Simulation summary

K₂Li₄PSb (space group Pmm2)
functional: PBEsol+D4
bulk modulus K: 21 GPa

ZrTi2N3 (space group P4/mmm)
functional: DFT-PBEsol
bulk modulus K: 277 GPa

V₄LiCuC₂ (space group P6̄m2)
functional: PET-MAD-S 1.6 (machine-learned potential)
bulk modulus K: 117 GPa

HfZr₂In₉ (space group Fmmm)
functional: PET-OMat-S (machine-learned potential)
bulk modulus K: 62 GPa

BaZnSnSi₂ (space group I4̄m2)
functional: PET-MAD-S 1.6 (machine-learned potential)
bulk modulus K: 51 GPa

SrNiCu₂ (space group R3m)
functional: DFT-HSE06
bulk modulus K: 58 GPa

BaAl₃Si (space group I4mm)
functional: DFT-PBEsol
bulk modulus K: 60 GPa

Ba₂Cd₆BiSb (space group Amm2)
functional: DFT-PBEsol
bulk modulus K: 42 GPa

AgCuAl₄ (space group P4/mmm)
functional: MACE-MPA-0 (machine-learned potential)
bulk modulus K: 88 GPa

MgHgPb2As3P (space group P1)
functional: PET-OMAD-S+D3(BJ) (machine-learned potential)
bulk modulus K: 49 GPa

Ti₆In₂O (space group Fm3̄m)
functional: PET-OMAD-S (machine-learned potential)
bulk modulus K: 126 GPa

MgPb₄Se₄S (space group Immm)
functional: PET-MAD-S 1.6 (machine-learned potential)
bulk modulus K: 50 GPa

RuB (space group P6̄m2)
functional: DFT-PBEsol
bulk modulus K: 334 GPa
experiment: bulk modulus 261 GPa (powder)

Pd2In (space group Fd-3m)
functional: MACE-MPA-0 (machine-learned potential)
bulk modulus K: 104 GPa

Be₂Hg₄Se₅Te (space group P3m1)
functional: PET-OMAD-S (machine-learned potential)
bulk modulus K: 51 GPa

KLi₂F₃ (space group Immm)
functional: AM05
bulk modulus K: 52 GPa

IrCu₂ (space group Immm)
functional: DFT-PBEsol
bulk modulus K: 226 GPa

Zr3SeS2 (space group R32)
functional: GFN1-xTB (tight binding)
bulk modulus K: 60 GPa

Y₆MoO₁₂ (space group R3̄)
functional: PET-MAD-S 1.6 (machine-learned potential)
bulk modulus K: 148 GPa

MgCd₂ZnTe₄ (space group Pmm2)
functional: HSE12
bulk modulus K: 42 GPa

Ta₄C₂SiGe (space group P6̄m2)
functional: DFT-PBEsol
bulk modulus K: 231 GPa

HfZnGa2 (space group P4/mmm)
functional: MACE-MPA-0 (machine-learned potential)
bulk modulus K: 129 GPa

TlGa4AlP6 (space group P3m1)
functional: DFT-HSE06
bulk modulus K: 82 GPa

Ag₂CuZn (space group C2/m)
functional: DFT-PBEsol
bulk modulus K: 125 GPa

MgSc₂Al (space group Fm3̄m)
functional: DFT (LDA)
bulk modulus K: 73 GPa

RbNaSn₂Cl₆ (space group R3)
functional: PET-MAD-S 1.6 (machine-learned potential)
bulk modulus K: 7 GPa

BaRh (space group P6₃/mmc)
functional: DFT-PBEsol
bulk modulus K: 53 GPa

Rb2ZnCl4 (space group I4/mmm)
functional: AM05
bulk modulus K: 20 GPa

K₂SnBr₄ (space group C2/m)
functional: DFT-PBEsol
bulk modulus K: 14 GPa

NbPt₂ (space group Fd3̄m)
functional: MACE-MPA-0 (machine-learned potential)
bulk modulus K: 214 GPa

GdHBr₂ (space group P6₃/mmc)
functional: HSE06+D3(BJ)
bulk modulus K: 34 GPa

Al2Ga2P2BiSb (space group Pmm2)
functional: DFT-PBEsol
bulk modulus K: 62 GPa